Calculated properties

According to PET-OMat-S (machine-learned potential), monoclinic Rh₂BiAsS₂ (space group P2₁, no. 4) has a mean atomic volume of 18 A^3/atom.
According to DFT (PBEsol), monoclinic Ba₂SrCaTe₄ (space group P2/m, no. 10) has a mean atomic volume of 38 A^3/atom.
At the r2SCAN meta-GGA level, In6AlSb7 (space group R3m) (-1.5% uniaxial strain along [1-100]) shows a mean atomic volume of 34 A^3/atom.
At the DFT (PBEsol) level, orthorhombic MnAu₅ (space group Pmmn, no. 59) (ferromagnetic (010) sheets with alternating magnetization) shows a mean atomic volume of 17 A^3/atom.
According to GAM, cubic NbFe₄Co (space group F4̄3m, no. 216) (remark: doubtful) has a mean atomic volume of 13 A^3/atom.
Measurements on Se (P21/c) find a volume of 30.28 Å³/atom (diffraction). At the HSE06+D3(BJ) level, rhombohedral elemental selenium (space group R3̄m, no. 166) shows a mean atomic volume of 24 A^3/atom.
At the DFT (PBEsol) level, tetragonal BeCu₂TiTe₄ (space group I4̄, no. 82) shows a mean atomic volume of 25 A^3/atom.
According to DFT (PBEsol), orthorhombic B₄PBiSb₂ (space group Pmm2, no. 25) has a mean atomic volume of 17 A^3/atom.
At the r2SCAN meta-GGA level, rhombohedral LiSc₄Ir₂ (space group R3̄m, no. 166) shows a mean atomic volume of 19 A^3/atom.
According to HSE06 hybrid DFT, Na2IrF6 (space group P-31m) (at 2.5 GPa) has a mean atomic volume of 13 A^3/atom.
At the PET-OMat-S (machine-learned potential) level, trigonal Ta₂TiSiC₄ (space group P3m1, no. 156) shows a mean atomic volume of 13 A^3/atom.
According to BEEF-vdW, trigonal InGaPSb (space group P3m1, no. 156) has a mean atomic volume of 29 A^3/atom.
According to PET-OMat-S (machine-learned potential), Hf3Ti3Ni4Zn2 (space group I4/mmm) (I4/mmm order with 100% unlike pairs) has a mean atomic volume of 15 A^3/atom.
At the r2SCAN meta-GGA level, Ru4NiCu3Al8 (space group Amm2) (-0.5% biaxial strain in the (010) plane) shows a mean atomic volume of 13 A^3/atom.
According to PET-OMat-S (machine-learned potential), monoclinic Ga₃AlN₂As₂ (space group Pm, no. 6) (under biaxial strain of -2% in the (001) plane) has a mean atomic volume of 16 A^3/atom.
At the DFT (PBEsol) level, tetragonal AlNb₄Mo₅ (space group P4/mmm, no. 123) shows a mean atomic volume of 16 A^3/atom.